Computed values

We ran r²SCAN on ordered Ba0.5Ca0.5ZrO3 (#123) and found that its elastic tensor component C33 is 335.7 GPa, its elastic tensor component C44 is 60.51 GPa, its Poisson's ratio ν_H in the Hill approximation is 0.278, its longitudinal wave speed c_L in a polycrystal is 7.300 km s⁻¹, its transverse wave speed c_T in a polycrystalline solid is 4.048 km s⁻¹ and its Debye temperature (elastic) is 551.9 K.

We ran LDA on ordered TiSi0.5Ge0.5O4 (#44) and found that its theoretical lowest direct bandgap is 1.386 eV.

When Zn6S3Te2Se (#157) is calculated with revPBE+D3, the hole conductivity effective mass (directional harmonic mean) is 0.328 mₑ.

When CdZn2STe2 (Cm) is calculated with GGA-PBEsol, the Debye temperature (elastic) is 222.6 K.

When Sr2LaTaO6 (#148) is calculated with GGA-PBEsol, the bulk modulus is 129 GPa.

When Cd4HgS5 (I-4m2) (+3% shear strain between [100] and [001]) is calculated with GGA-PBE, the mean NN distance is 2.568 Å, the minimum distance from Hg to its nearest neighbors is 2.593 Å and the distance from Hg to its farthest first-shell neighbor is 2.595 Å.

When 1T-molybdenum(IV) telluride (#164) is calculated with rev-vdW-DF2, the mass per unit volume is 7.564 g/cm³, the mean NN distance is 2.752 Å, the a-axis lattice constant is 3.530 Å, the unit-cell edge length c is 7.145 Å and the mean Te-site bond distance (CN = 3) is 2.752 Å. In the lab, MoTe2 (P63/mmc) shows a density of 7780 kg/m³.

When GaAl2PAs2 (P3m1) (+2% biaxial strain in the (0001) plane, other dimensions held) is calculated with GGA-PBEsol, the lowest optical phonon frequency at Γ (imaginary shown as negative) is 62.99 1/cm.

We ran GGA-PBE on Ag2Y (#227) and found that its formation energy per atom is -0.20 eV atom⁻¹. When Ag2Y (I4/mmm) is measured, the formation enthalpy is -79.8 kJ/mol, or -0.2757 eV/atom (high-temperature direct synthesis calorimetry).

When Fe2AlB2 MAB phase is calculated with GGA-PBE, the V/N is 9.2 Å3/atom. As measured, it has a volume of 9.28 Å³/atom (diffraction).

We ran GFN1-xTB (tight binding) on Si3GeSn2 (#119) and found that its lowest optical phonon frequency at Γ (imaginary shown as negative) is 28.46 1/cm.

When AlRhCo2 (#166) is calculated with GGA-PBEsol (remark: doubtful), the total magnetic moment per atom is 0.56 μ_B/atom.

We ran GGA-PBE on Mn3Ga (#223) (remark: not the ground state) and found that its mass per unit volume is 8.438 g/cm³, its mean NN distance is 2.326 Å, its a-axis lattice constant is 4.519 Å and its mean Mn-site bond distance (CN = 14) is 2.626 Å. Experiment gives Mn3Ga (tetragonal, I4/mmm) a density of 7184 kg/m³ (300 K, from X-ray cell).

We ran r2SCAN+SOC on SnWO5 (#26) (-2% uniaxial strain along [001]) and found that its total energy per atom referenced to zero strain is 0.751 meV/atom and its uniaxial stress (tension positive) is -0.747 GPa.

When ordered In0.5Ga0.5BN2 (#111) is calculated with r²SCAN, the V/N is 9.3 Å3/atom.

We ran SevenNet-l3i5 (machine-learned potential) on Li2Nb2O3S3 (#146) and found that its elastic tensor component C11 is 24.22 GPa, its elastic tensor component C12 is 76.28 GPa, its elastic tensor component C13 is 32.82 GPa, its elastic tensor component C33 is 126.0 GPa and its elastic tensor component C44 is 6.32 GPa.

When copper indium selenide (CuInSe2) (#25) is calculated with PBE+D3(BJ)+U (remark: doubtful: it includes the strain energy of another functional's geometry), the relative energy vs. I-42d ordering is 1.481 meV/atom.

We ran rev-vdW-DF2 on Pb2ZrTiO6 (Pmm2) and found that its theoretical lowest direct bandgap is 2.253 eV.

When ordered WS0.5Se1.5 (#156) is calculated with PBE0@PBE, the theoretical lowest direct bandgap is 2.228 eV.

We ran MACE-MPA-0 (machine-learned potential) on ordered InSb0.75P0.25 (#215) (on the lattice of In4As3P) and found that its bulk modulus is 84 GPa.

We ran GGA-PBEsol on AlBN2 (#156) (-1.2% biaxial strain in the (0001) plane) and found that its a-axis lattice constant is 2.817 Å, its unit-cell edge length c is 4.685 Å, its mass per unit volume is 3.394 g/cm³, its mean NN distance is 1.635 Å, its minimum distance from Al to its nearest neighbors is 1.790 Å and its distance from Al to its farthest first-shell neighbor is 1.890 Å.

When ordered In0.5Ga0.5As0.5Sb0.5 (#160) (+3% biaxial strain in the (10-10) plane, other dimensions held) is calculated with GGA-PBE, the total DOS at the Fermi energy is 0.111 states/eV per atom.

We ran r²SCAN on Mg2ScNbO6 (#123) and found that its formation energy per atom is -2.67 eV atom⁻¹.

When nickel diantimonide (NiSb2) (#58) is calculated with GGA-PBE, the mean density of states in a window of roughly ±0.2 eV centred on E_F is 0.431 states/eV per atom, the isotropically averaged Drude plasma energy is 5.116 eV and the directionally averaged resistivity–mean free path product is 13.34 10⁻¹⁶ Ω m².

When LiInF2 (#123) is calculated with SevenNet-0 (machine-learned potential), the formation energy per atom is -1.89 eV atom⁻¹.

We ran revTPSS on Co2PtNi (#47) and found that its total magnetic moment per atom is 1.19 μ_B/atom.

We ran GGA-PBE on CuAu-ordered Ga0.5Al0.5N and found that its structural energy difference relative to the Pmn21 form is 9.46 meV/atom.

When CuAu-ordered GaP0.5As0.5 (-1% biaxial strain in the (001) plane) is calculated with GGA-PBEsol (remark: without LO-TO splitting), the top zone-centre optical mode is 348 1/cm.

We ran HSE06 on MoSeTe (#187) (+1.5% uniaxial strain along [1-100]) and found that its theoretical lowest direct bandgap is 0.988 eV.

We ran GGA-PBEsol on vacancy-ordered double perovskite rubidium hexachlorostannate(IV) (-1.5% uniaxial strain along [110]) and found that its mass per unit volume is 3.259 g/cm³, its mean NN distance is 2.683 Å, its minimum distance from Cl to its nearest neighbors is 2.443 Å, its distance from Cl to its farthest first-shell neighbor is 2.449 Å and its average transverse strain is 0.392 %.

When AlBNSb (#25) is calculated with r2SCAN+D4, the mean density of states in a window of roughly ±0.2 eV centred on E_F is 0.224 states/eV per atom.

We ran TPSS on H4CoO2BrCl (Cm) (spins ferromagnetic) and found that its V/N is 14.5 Å3/atom.